DFT results

crystal, space group, functional, result, observed
LiAu14Zn10In3, P1, r2SCAN, ΔH_f -0.23 eV/atom, -
wurtzite indium monoantimonide, -, r²SCAN+rVV10, average volume per atom 34.7 Å³ per atom, InSb (F-43m): volume = 33.85 Å³/atom (diffraction)
Ca1 In2 Na4 Pb1 S7 Se1, Pm, HSE06, calculated band gap E_g 0.57 eV, -
In1 Mg1 Pt1, F-43m, r2SCAN, K_0 93 GPa, -